HSE06 gives Cd substituting for Zn in La2PdZnO6 (R-3) (1 in 4) a computed max. energy gap near E_F of 2.836 eV and a computed gap between the highest occupied and lowest unoccupied levels of 2.836 eV.
GW (G₀W₀@r²SCAN) gives orthorhombic TlK2Cl3 (Immm, no. 71) a computed max. energy gap near E_F of 6.225 eV and a computed gap between the highest occupied and lowest unoccupied levels of 6.225 eV.
optPBE-vdW gives a neutral native Ag interstitial in tetragonal GaAg2ScS4 (I-4, no. 82) (calculated in a cell of 32 atoms) a computed max. energy gap near E_F of 1.636 eV and a computed gap between the highest occupied and lowest unoccupied levels of 0.000 eV.
r2SCAN predicts that Pb on the In site (site 2 of 2) in rhombohedral Al3In2N5 (R3m, no. 160) (sublattice concentration 1/6) has a computed max. energy gap near E_F of 0.898 eV and a computed gap between the highest occupied and lowest unoccupied levels of 0.000 eV.
HSE06 predicts that MgCd2ZnSe4 (P3m1) has a computed max. energy gap near E_F of 1.946 eV and a computed gap between the highest occupied and lowest unoccupied levels of 1.946 eV.
r²SCAN+D3(BJ) gives monoclinic boron disulfide (BS2) (P2_1/c, no. 14) a computed max. energy gap near E_F of 2.646 eV and a computed gap between the highest occupied and lowest unoccupied levels of 2.646 eV.
mTASK gives I substituting for Br in RbKPdBr4 (Pmmm) (1 in 16) (remark: doubtful) a computed max. energy gap near E_F of 4.059 eV.
r²SCAN+D3(BJ) predicts that LaPO4 (P6222) has a computed max. energy gap near E_F of 5.561 eV and a computed gap between the highest occupied and lowest unoccupied levels of 5.561 eV. In experiments on LaPO4 (P21/c), the optical gap is 8.0 eV (host exciton creation energy near 10 K).
HISS gives F on the Cl site in a sheet of ZrSe2Cl2 (F doping level: 8.33%) a computed max. energy gap near E_F of 2.713 eV and a computed gap between the highest occupied and lowest unoccupied levels of 2.713 eV.
r²SCAN+D3(BJ)-ATM gives Se on the S site (site 2 of 10) in triclinic InZn3AgS5 (P1, no. 1) (sublattice concentration 1/20) a computed max. energy gap near E_F of 1.653 eV and a computed gap between the highest occupied and lowest unoccupied levels of 1.653 eV.
AM05 predicts that a neutral Al monovacancy (site 2 of 2) in monoclinic Al2Ga4PAs5 (Pm, no. 6) (calculated in a cell of 24 atoms) (remark: doubtful: the moment doesn't fit the electron count, so bands are partly filled on this k-mesh) has a computed max. energy gap near E_F of 0.572 eV and a computed gap between the highest occupied and lowest unoccupied levels of 0.000 eV.
rSCAN predicts that Se substituting for P (site 4 of 6) in In4GaAlP6 (P3m1) (1 in 18) (remark: doubtful) has a computed max. energy gap near E_F of 0.720 eV.
r²SCAN+rVV10 predicts that a neutral Te monovacancy (next to 2 Cd and 2 Zn) in orthorhombic Zn2CdTe3 (C222_1, no. 20) (calculated in a cell of 24 atoms) has a computed max. energy gap near E_F of 1.710 eV and a computed gap between the highest occupied and lowest unoccupied levels of 1.710 eV.
HSEsol gives Sc on the Y site in orthorhombic CuYSrS3 (Cmcm, no. 63) (sublattice concentration 1/6) a computed max. energy gap near E_F of 2.281 eV and a computed gap between the highest occupied and lowest unoccupied levels of 2.281 eV.
r²SCAN+rVV10 predicts that Cd on the Sn site in ilmenite zinc tin trioxide (sublattice concentration 1/8) has a computed max. energy gap near E_F of 1.703 eV and a computed gap between the highest occupied and lowest unoccupied levels of 0.294 eV. As measured, undoped ZnSnO3 (R-3) has an optical gap of 3.7 eV (at an unstated temperature, by optical absorption).
HSE06 predicts that I substituting for S (next to 2 Cu and 2 Pt) in Pt2CuS4 (P-1) (1 in 24) has a computed max. energy gap near E_F of 0.875 eV and a computed gap between the highest occupied and lowest unoccupied levels of 0.000 eV.
SOGGA11 predicts that wolframite-type nickel(II) molybdate (P2/c, no. 13) (remark: not the ground state) has a computed max. energy gap near E_F of 0.314 eV and a computed gap between the highest occupied and lowest unoccupied levels of 0.314 eV. As measured, NiMoO4 (P2/c) has a band gap of 1.7 eV (polycrystal, 295 K, optical reflectance edge).
r2SCAN gives As on the Si site in wurtzite-stannite CdCu2SiS4 (sublattice concentration 1/4) a computed max. energy gap near E_F of 0.861 eV and a computed gap between the highest occupied and lowest unoccupied levels of 0.122 eV. Experiment gives undoped CdCu2SiS4 (wurtz-stannite, Pmn21) a band gap of 2.45 eV (300 K, indirect).
HSE06 gives NaAlSe2 (I-42d) a computed max. energy gap near E_F of 3.697 eV and a computed gap between the highest occupied and lowest unoccupied levels of 3.697 eV.
PBEsol predicts that trigonal Al4GaInP6 (P3m1, no. 156) has a computed max. energy gap near E_F of 1.016 eV and a computed gap between the highest occupied and lowest unoccupied levels of 1.016 eV.
r2SCAN predicts that Au on the Mn site in hexagonal MnKCO3F (P-6c2, no. 188) (sublattice concentration 1/6) (remark: not the ground state; doubtful) has a computed max. energy gap near E_F of 1.379 eV.
HISS predicts that neutral vanadium on the Ni site in orthorhombic VNiNa2F7 (Imma, no. 74) (calculated in a cell of 44 atoms) (remark: not the ground state) has a computed max. energy gap near E_F of 2.654 eV, a computed gap between the highest occupied and lowest unoccupied levels of 2.473 eV, a net μ_spin per cell of 17 μ_B and a maximum atom-resolved spin moment of 2.411 μ_B.
HSE06 predicts that Fe on the Zn site in wurtzite zinc telluride (P6_3mc, no. 186) (Fe doping level: 5.56%) (remark: doubtful) has a computed max. energy gap near E_F of 2.248 eV. In experiments on ZnTe (P63mc), the band gap is 2.3 eV (nanostructure, micro-photoluminescence of single nanowires at room temperature).
AM05 gives GaAl5As3Sb3 (Pm) a computed max. energy gap near E_F of 0.765 eV and a computed gap between the highest occupied and lowest unoccupied levels of 0.765 eV.